Computed values

- B$_{6}$GeK (Cmce): r²SCAN formation energy from the elements 0.10 eV per atom
- K4CuIn5Se10 (C2): r²SCAN+rVV10 net magnetic moment μ 0.00 μB per atom
- AgLiS$_{4}$SiSr (I$\bar{4}$): HSE06+D3 calculated smallest valence-to-conduction band separation at the same k-point 2.88 eV, calculated density 3.73 g/cm^3, formation energy ΔE$_{cp}$ relative to the most competing phases -3 meV atom⁻¹
- lead thorium telluride (PbThTe$_{3}$) (Fddd), temperature: 300: r²SCAN c-axis phonon thermal conductivity κ$_{ph}$ at T = 300 K (Boltzmann transport equation, r²SCAN meta-GGA) 0.66 W/(m K)
- Sm-Mg-Rh compound Sm$_{4}$MgRh (F$\bar{4}$3m), (110) facet: r²SCAN workfunction 3.15 eV
- rubidium aluminum oxide (Rb$_{5}$AlO$_{4}$) (Pbca): r²SCAN formation energy from the elements -1.79 eV per atom
- HgZn2SbI3 (Pmm2): r²SCAN+rVV10 formation energy from the elements -0.35 eV per atom
- Nd2Ti2O7 (P21): r²SCAN cell volume per atom 12.4 A^3/atom [measured: volume 12.25 Å³/atom (diffraction)]
- AlLi$_{2}$Mg$_{12}$O$_{16}$Sc (P4/mmm): r²SCAN+rVV10 cell volume per atom 9.2 A^3/atom
- BO$_{3}$Y (Cmcm), temperature: 300: Boltzmann equation in PET-MAD, on a structure that the potential relaxed and DFT didn't coherence fraction κ$_{C}$/κ$_{L}$ at 300 K (MLIP, BTE) 5.00 %, τ$_{4ph}$⁻¹/τ$_{tot}$⁻¹ for heat-carrying phonons at T = 300 K (machine-learned potential, Boltzmann equation) 4.0 %, phonon MFP at 50% of cumulative κ$_{L}$ at 300 K from the Boltzmann transport equation with an MLIP 40.4 nm, BTE-calculated a-axis lattice thermal conductivity κ$_{L}$ at T = 300 K using a machine learning potential (MLP) 5.79 W/(m K), lattice contribution to the thermal conductivity along b at 300 K (Boltzmann transport, ML interatomic potential) 6.52 W/(m K), c-axis lattice thermal conductivity at 300 K from the Boltzmann transport equation with a machine-learned potential 7.38 W/(m K)
- RhSeSi (Pbca): r²SCAN+rVV10 κ$_{L}$ along a at 300 K (BTE, r2SCAN) 14.62 W/(m K), r2SCAN lattice thermal conductivity κ$_{L}$ in the b direction at 300 K from the phonon Boltzmann equation 23.69 W/(m K), c-axis phonon thermal conductivity κ$_{ph}$ at T = 300 K (Boltzmann transport equation, r²SCAN meta-GGA) 18.35 W/(m K), cutoff MFP giving half of the total lattice thermal conductivity at 300 K by the BTE with the r2SCAN meta-GGA 99.8 nm, isotope-pure κ$_{ph}$ at T = 300 K, averaged over directions (BTE, r2SCAN) 19.77 W/(m K), τ$_{4ph}$⁻¹/τ$_{tot}$⁻¹ for heat-carrying modes (r2SCAN-BTE, T = 300 K) 2.1 %
- strontium tungsten oxide (SrWO$_{4}$) (I4$_{1}$/amd), gap: G0W0: G0W0@r²SCAN calculated smallest direct gap from G₀W₀, neglecting the electron–hole interaction 7.42 eV